DFT results

When Sn substituting for Ta in D022 TaAl3 [I4/mmm] (1 in 9) is calculated with r2SCAN, the unit-cell edge length a is 3.879 angstrom, the c is 8.511 angstrom, the avg. dopant–NN distance (12 neighbors) is 2.911 angstrom and the volume change per atom is 2.331 %.
When a substitutional silicon impurity at the gallium site in GaMg₂O₆Pt [R3, rhombohedral] (1 of 4 replaced) is calculated with r2SCAN, the unit-cell edge length a is 5.077 angstrom, the c is 13.45 angstrom, the avg. dopant–NN distance (6 neighbors) is 1.844 angstrom and the volume change per atom is -1.852 %.
When a substitutional tellurium impurity at the antimony site in AsIn₅Sb₄ [I-4, tetragonal] (1 of 12 replaced) is calculated with r2SCAN, the unit-cell edge length a is 10.26 angstrom, the c is 6.508 angstrom, the avg. dopant–NN distance (4 neighbors) is 2.954 angstrom and the volume change per atom is 0.995 %.
When GeSi₂ [P-3m1, trigonal] is calculated with r2SCAN, the unit-cell edge length a is 3.883 angstrom and the c is 19.27 angstrom.
We ran PBEsol on a substitutional lanthanum impurity at the barium site (10-fold site) in Ba₃Cr₂O₈ (barium chromate(V)) [R-3m, rhombohedral] (1 of 6 replaced) and found that its unit-cell edge length a is 5.672 angstrom, its c is 20.90 angstrom, its avg. dopant–NN distance (10 neighbors) is 2.762 angstrom and its volume change per atom is -1.966 %.
When Co₂Cr [Cmcm, orthorhombic] is calculated with PBEsol, the unit-cell edge length a is 2.453 angstrom, the lattice constant b is 12.76 angstrom, the c is 3.917 angstrom, the ρ is 9.202 g/cm^3, the average distance from each atom to its closest neighbor is 2.415 angstrom and the separation of the closest pair of atoms is 2.412 angstrom.
When L21 CrRu₂Sn is calculated with PBEsol (remark: not the ground state), the unit-cell edge length a is 6.153 angstrom, the ρ is 10.63 g/cm^3, the average distance from each atom to its closest neighbor is 2.664 angstrom and the average distance d_avg from Sn to the 8 nearest atoms is 2.664 angstrom. In experiments on it, a = 6.195 Å (powder XRD).
When Cs2MoF5 [P4/mmm] is calculated with r2SCAN, the unit-cell edge length a is 6.639 angstrom and the c is 4.151 angstrom.
We ran rVV10 on GeSb₃Se₆ [P1, triclinic] and found that its unit-cell edge length a is 6.961 angstrom, its lattice constant b is 6.962 angstrom and its c is 8.376 angstrom.
We ran HSE06 on HfSn2SiO8 [Immm] and found that its unit-cell edge length a is 6.141 angstrom, its lattice constant b is 6.529 angstrom, its c is 6.641 angstrom, its ρ is 7.134 g/cm^3, its average distance from each atom to its closest neighbor is 1.907 angstrom and its separation of the closest pair of atoms is 1.785 angstrom.
We ran PBEsol on a substitutional zinc impurity at the iron site in Al₂Fe [P4/mmm, tetragonal] (1 of 8 replaced) and found that its unit-cell edge length a is 4.144 angstrom, its c is 2.642 angstrom, its avg. dopant–NN distance (10 neighbors) is 2.542 angstrom and its volume change per atom is 1.510 %.
When a substitutional fluorine impurity at the oxygen site (2-fold site) in BaCl₂O₈ [Fddd, orthorhombic] (1 of 32 replaced) is calculated with r2SCAN, the unit-cell edge length a is 7.313 angstrom, the lattice constant b is 11.81 angstrom, the c is 14.43 angstrom, the mean dopant–nearest-neighbour distance is 2.130 angstrom and the volume change per atom is 1.596 %.
When a substitutional magnesium impurity at the titanium site in Ni₉Ti₂Zr [C2/m, monoclinic] (1 of 6 replaced) is calculated with r2SCAN, the unit-cell edge length a is 8.902 angstrom, the lattice constant b is 5.137 angstrom, the c is 6.920 angstrom, the avg. dopant–NN distance (12 neighbors) is 2.608 angstrom and the volume change per atom is 0.337 %.
When Re substituting for W in ZnWO4 [P2/c] (1 in 4) is calculated with HSE06, the unit-cell edge length a is 4.697 angstrom, the lattice constant b is 5.752 angstrom, the c is 4.897 angstrom, the avg. dopant–NN distance (6 neighbors) is 1.927 angstrom and the volume change per atom is -0.160 %.
When a substitutional carbon impurity at the phosphorus site in BaGaO₈P₂ [P-3, trigonal] (1 of 6 replaced) is calculated with r2SCAN, the unit-cell edge length a is 4.908 angstrom, the c is 7.507 angstrom, the avg. dopant–NN distance (4 neighbors) is 1.364 angstrom and the volume change per atom is -1.510 %.
We ran r2SCAN on a substitutional silicon impurity at the aluminum site in Al₂O₉Sr₃Ta [P-3m1, trigonal] (1 of 6 replaced) and found that its unit-cell edge length a is 5.435 angstrom, its c is 6.688 angstrom, its avg. dopant–NN distance (6 neighbors) is 1.816 angstrom and its volume change per atom is -1.202 %.